BaSi2 [P6/mmm], uniaxial [11-20] strain of -0.5%
functional: BEEF-vdW
average volume per atom: 25 Å^3/atom
lab value: unstrained BaSi2 (P6/mmm): volume = 26.87 Å³/atom (diffraction)

C2SiSnY6 [Fm-3m]
functional: HISS
average volume per atom: 23 Å^3/atom

Al3AsInN3 [R3m]
functional: r²SCAN
average volume per atom: 14 Å^3/atom

AlMgRhTi [F-43m]
functional: TM
average volume per atom: 15 Å^3/atom